Task: estimate the GGA-PBEsol result for B2 RhAl (Pm-3m, No. 221).
Answer: length of lattice vector a 2.973 Å, ρ_calc 8.210 g/cc, mean nearest-neighbor separation 2.574 Å and mean bond length at the Rh site for 8-fold coordination 2.574 Å
Experimentally, it has a = 2.986 Å (CsCl type) and a density of 8.1 g/cm³ (X-ray).

Task: estimate the GGA-PBEsol result for TiCd (P4/nmm) (+2% biaxial strain in the (001) plane).
Answer: length of lattice vector a 2.921 Å, c-axis lattice parameter 8.670 Å, ρ_calc 7.196 g/cc, mean nearest-neighbor separation 2.869 Å, d_min(Cd–first shell) 2.921 Å and longest Cd bond length in the first coordination shell 3.088 Å
Experimentally, unstrained TiCd (P4/nmm) has a = 2.904, c = 8.954 Å (diffraction).

Task: estimate the GGA-PBEsol result for cubic ZrC.
Answer: length of lattice vector a 4.669 Å, ρ_calc 6.736 g/cc, mean nearest-neighbor separation 2.335 Å and mean bond length at the Zr site for 6-fold coordination 2.335 Å
When ZrC (Fm-3m) is measured, a = 4.702 Å (powder, Debye-Scherrer X-ray diffraction) and the density is 6.7 g/cm³ (theoretical density).

Task: estimate the GGA-PBEsol result for CsCl-type TiRu (P = 4.5 GPa).
Answer: length of lattice vector a 3.027 Å, ρ_calc 8.913 g/cc, mean nearest-neighbor separation 2.622 Å, d_min(Ti–first shell) 2.622 Å, longest Ti bond length in the first coordination shell 2.622 Å and volumetric strain -1.835 %
When TiRu (B2, Pm-3m) at ambient pressure is measured, a = 3.067 Å.

Q: What does r2SCAN meta-GGA give for LaAuGe (P63mc, No. 186) (biaxially strained by +0.75% in the (0001) plane)?
A: The length of lattice vector a is 4.524 Å, the c-axis lattice parameter is 8.142 Å, the ρ_calc is 9.401 g/cc, the mean nearest-neighbor separation is 2.817 Å, the d_min(Au–first shell) is 2.628 Å and the longest Au bond length in the first coordination shell is 2.628 Å.
In the lab, unstrained LaAuGe (P63mc) shows a = 4.462, c = 8.161 Å (diffraction).

Q: What does GGA-PBEsol give for sinoite (Si2N2O) (P = 1.5 GPa)?
A: The length of lattice vector a is 8.902 Å, the lattice constant b is 5.493 Å, the c-axis lattice parameter is 4.849 Å, the ρ_calc is 2.807 g/cc, the mean nearest-neighbor separation is 1.668 Å and the d_min(O–first shell) is 1.631 Å.
Measurements on Si2N2O (Cmc21) find a = 8.872, b = 5.492, c = 4.849 Å (diffraction, on the paper's own axes). Measurements on Si2N2O (sinoite, Cmc21) at ambient pressure find a density of 2.84 g/cm³ (calculated from X-ray cell).

Q: What does GGA-PBEsol give for rock-salt LaS (P = 2 GPa)?
A: The length of lattice vector a is 5.764 Å, the ρ_calc is 5.928 g/cc, the mean nearest-neighbor separation is 2.882 Å, the d_min(La–first shell) is 2.882 Å, the longest La bond length in the first coordination shell is 2.882 Å and the volumetric strain is -2.088 %.
Experiment gives LaS (cubic, Fm-3m) at ambient pressure a = 5.854 Å and a density of 5.61 g/cm³ (298 K).

Q: What does GGA-PBEsol give for wurtzite ZnS (P63mc)?
A: The length of lattice vector a is 3.779 Å, the c-axis lattice parameter is 6.202 Å, the ρ_calc is 4.220 g/cc and the mean nearest-neighbor separation is 2.317 Å.
Experimentally, it has a = 3.823, c = 6.261 Å (hexagonal, 299 K) and a density of 4.09 g/cm³ (wurtzite 2H, X-ray density).

Task: estimate the GGA-PBEsol result for rock-salt ZnO (Fm-3m, No. 225).
Answer: length of lattice vector a 4.274 Å, ρ_calc 6.922 g/cc, mean nearest-neighbor separation 2.137 Å and mean bond length at the Zn site for 6-fold coordination 2.137 Å
When ZnO (Fm-3m) is measured, a = 4.28 Å (powder, energy-dispersive synchrotron X-ray diffraction) and the density is 6.91 g/cm³ (rock salt).

Task: estimate the GGA-PBEsol result for rock-salt BaTe.
Answer: length of lattice vector a 6.943 Å, ρ_calc 5.258 g/cc, mean nearest-neighbor separation 3.471 Å and mean bond length at the Ba site for 6-fold coordination 3.471 Å
Experimentally, it has a = 6.99 Å (rock-salt, 298 K) and a density of 5.13 g/cm³ (298 K).

Task: estimate the GGA-PBEsol result for w-InN (biaxially strained by +1.2% in the (0001) plane).
Answer: length of lattice vector a 3.573 Å, c-axis lattice parameter 5.648 Å, ρ_calc 6.850 g/cc, mean nearest-neighbor separation 2.165 Å, d_min(In–first shell) 2.165 Å and longest In bond length in the first coordination shell 2.167 Å
Measurements on unstrained InN (P63mc) find a = 3.548, c = 5.703 Å. Measurements on unstrained InN (wurtzite, P63mc) find a density of 6.88 g/cm³ (300 K).

Q: What does GGA-PBEsol give for B1 KBr?
A: The length of lattice vector a is 6.556 Å, the ρ_calc is 2.806 g/cc, the mean nearest-neighbor separation is 3.278 Å and the mean bond length at the Br site for 6-fold coordination is 3.278 Å.
Measurements on it find a = 6.59 Å (298 K) and a density of 2.8 g/cm³.

Q: What does GGA-PBEsol give for GaAlN2 (P4/mmm, No. 123) (P = 10 GPa)?
A: The length of lattice vector a is 2.891 Å, the c-axis lattice parameter is 4.092 Å, the ρ_calc is 6.056 g/cc, the mean nearest-neighbor separation is 2.044 Å, the d_min(Al–first shell) is 2.044 Å and the longest Al bond length in the first coordination shell is 2.046 Å.

Q: What does GGA-PBEsol give for ZrOS (P213, No. 198)?
A: The length of lattice vector a is 5.680 Å, the ρ_calc is 5.049 g/cc and the mean nearest-neighbor separation is 2.242 Å.
When it is measured, a = 5.7 Å (cubic) and the density is 4.87 g/cm³ (cubic).

Q: What does GGA-PBEsol give for MgCdS2 (P3m1, No. 156) (under uniaxial strain of +1.5% in the [0001] direction)?
A: The length of lattice vector a is 4.057 Å, the c-axis lattice parameter is 6.677 Å, the ρ_calc is 3.505 g/cc, the mean nearest-neighbor separation is 2.475 Å, the d_min(Mg–first shell) is 2.461 Å and the longest Mg bond length in the first coordination shell is 2.462 Å.

Q: What does GGA-PBEsol give for GaBNP (P3m1, No. 156) (biaxially strained by +1.5% in the (0001) plane)?
A: The length of lattice vector a is 3.227 Å, the c-axis lattice parameter is 5.334 Å, the ρ_calc is 4.332 g/cc, the mean nearest-neighbor separation is 1.785 Å, the d_min(P–first shell) is 2.000 Å and the longest P bond length in the first coordination shell is 2.000 Å.

Q: What does r2SCAN meta-GGA give for ZrWC2 (P-6m2, No. 187)?
A: The length of lattice vector a is 3.113 Å, the c-axis lattice parameter is 5.431 Å, the ρ_calc is 10.90 g/cc and the mean nearest-neighbor separation is 2.220 Å.

Task: estimate the r2SCAN meta-GGA result for GaBAs2 (R3m, No. 160) (biaxially strained by +0.8% in the (0001) plane).
Answer: length of lattice vector a 3.726 Å, c-axis lattice parameter 18.35 Å, ρ_calc 5.202 g/cc, mean nearest-neighbor separation 2.185 Å, d_min(As–first shell) 2.069 Å and longest As bond length in the first coordination shell 2.438 Å

Task: estimate the GGA-PBEsol result for zinc-blende InP (P = 4 GPa).
Answer: length of lattice vector a 5.771 Å, ρ_calc 5.037 g/cc, mean nearest-neighbor separation 2.499 Å, d_min(P–first shell) 2.499 Å, longest P bond length in the first coordination shell 2.499 Å and volumetric strain -5.130 %
In experiments on InP (F-43m) at ambient pressure, the density is 4.787 g/cm³ (300 K). In experiments on InP (cubic, F-43m) at ambient pressure, a = 5.87 Å (single crystal).

Q: What does GGA-PBEsol give for Ga2AlBN4 (P-42m, No. 111) (biaxially strained by +2.25% in the (001) plane)?
A: The length of lattice vector a is 4.349 Å, the c-axis lattice parameter is 4.141 Å, the ρ_calc is 4.946 g/cc, the mean nearest-neighbor separation is 1.755 Å, the d_min(Al–first shell) is 1.906 Å and the longest Al bond length in the first coordination shell is 1.906 Å.

Task: estimate the GGA-PBEsol result for TiAlN2 (P-4m2, No. 115).
Answer: length of lattice vector a 3.169 Å, c-axis lattice parameter 4.482 Å, ρ_calc 3.794 g/cc and mean nearest-neighbor separation 1.929 Å

Task: estimate the GGA-PBEsol result for Al3P2As (P3m1, No. 156).
Answer: length of lattice vector a 3.917 Å, c-axis lattice parameter 9.598 Å, ρ_calc 2.836 g/cc and mean nearest-neighbor separation 2.382 Å

Task: estimate the r2SCAN meta-GGA result for D022 VAl3 (biaxially strained by +3% in the (001) plane).
Answer: length of lattice vector a 3.856 Å, c-axis lattice parameter 8.146 Å, ρ_calc 3.615 g/cc, mean nearest-neighbor separation 2.727 Å, d_min(V–first shell) 2.727 Å and longest V bond length in the first coordination shell 2.805 Å
Experimentally, unstrained VAl3 (I4/mmm) has a = 3.78, c = 8.321 Å (diffraction).

Task: estimate the GGA-PBEsol result for MgZn2O3 (P3m1, No. 156) (under uniaxial strain of +1.5% in the [0001] direction).
Answer: length of lattice vector a 3.213 Å, c-axis lattice parameter 7.975 Å, ρ_calc 4.729 g/cc, mean nearest-neighbor separation 1.973 Å, d_min(Mg–first shell) 1.964 Å and longest Mg bond length in the first coordination shell 1.986 Å

Task: estimate the GGA-PBEsol result for Ti2Ag (I4/mmm, No. 139) (biaxially strained by +1.5% in the (001) plane).
Answer: length of lattice vector a 2.943 Å, c-axis lattice parameter 11.58 Å, ρ_calc 6.742 g/cc, mean nearest-neighbor separation 2.805 Å, d_min(Ti–first shell) 2.771 Å and longest Ti bond length in the first coordination shell 2.943 Å
As measured, unstrained Ti2Ag (MoSi2 type (C11b), I4/mmm) has a = 2.95 Å.

Q: What does GGA-PBEsol give for AlB2N2P (I-4m2)?
A: The length of lattice vector a is 2.970 Å, the c-axis lattice parameter is 12.66 Å, the ρ_calc is 3.200 g/cc, the mean nearest-neighbor separation is 1.766 Å, the d_min(B–first shell) is 1.706 Å and the longest B bond length in the first coordination shell is 1.907 Å.

Task: estimate the GGA-PBEsol result for antifluorite Rb2S (P = 6 GPa).
Answer: length of lattice vector a 7.148 Å, ρ_calc 3.692 g/cc, mean nearest-neighbor separation 3.095 Å, d_min(S–first shell) 3.095 Å, longest S bond length in the first coordination shell 3.095 Å and volumetric strain -19.12 %
In experiments on Rb2S (Fm-3m) at ambient pressure, the density is 2912 kg/m³ (298 K). In experiments on Rb2S (antifluorite, Fm-3m) at ambient pressure, a = 7.65 Å.

Q: What does GGA-PBEsol give for rutile ZnF2 (P42/mnm, No. 136)?
A: The length of lattice vector a is 4.711 Å, the c-axis lattice parameter is 3.132 Å, the ρ_calc is 4.939 g/cc, the mean nearest-neighbor separation is 2.023 Å, the d_min(F–first shell) is 2.023 Å and the longest F bond length in the first coordination shell is 2.041 Å.
In the lab, it shows a = 4.72, c = 3.14 Å (rutile) and a density of 4.9 g/cm³ (tetragonal).

Q: What does GGA-PBEsol give for Hf2Ge (I4/mcm, No. 140) (biaxially strained by +1.5% in the (001) plane)?
A: The length of lattice vector a is 6.643 Å, the c-axis lattice parameter is 5.213 Å, the ρ_calc is 12.40 g/cc, the mean nearest-neighbor separation is 2.755 Å, the d_min(Hf–first shell) is 2.830 Å and the longest Hf bond length in the first coordination shell is 3.552 Å.
Experiment gives unstrained Hf2Ge (I4/mcm) a = 6.595 Å (polycrystal, powder X-ray diffraction).

Q: What does GGA-PBEsol give for GaB2N2P (I-4m2, No. 119) (biaxially strained by +2.4% in the (001) plane)?
A: The length of lattice vector a is 3.047 Å, the c-axis lattice parameter is 12.73 Å, the ρ_calc is 4.224 g/cc, the mean nearest-neighbor separation is 1.797 Å, the d_min(P–first shell) is 1.922 Å and the longest P bond length in the first coordination shell is 1.922 Å.

Q: What does GGA-PBEsol give for HfPtSi (F-43m, No. 216)?
A: The length of lattice vector a is 6.039 Å, the ρ_calc is 12.11 g/cc, the mean nearest-neighbor separation is 2.615 Å, the d_min(Hf–first shell) is 2.615 Å and the longest Hf bond length in the first coordination shell is 2.615 Å.

Q: What does r2SCAN meta-GGA give for rhombohedral NaN3 (biaxially strained by -0.8% in the (0001) plane)?
A: The length of lattice vector a is 3.558 Å, the c-axis lattice parameter is 15.32 Å, the ρ_calc is 1.927 g/cc, the mean nearest-neighbor separation is 1.502 Å, the d_min(Na–first shell) is 2.472 Å and the longest Na bond length in the first coordination shell is 2.472 Å.
In the lab, unstrained NaN3 (hexagonal, R-3m) shows a density of 1.846 g/cm³ (293 K). In the lab, unstrained NaN3 (β, R-3m) shows a = 3.646, c = 15.223 Å (single crystal, X-ray diffraction).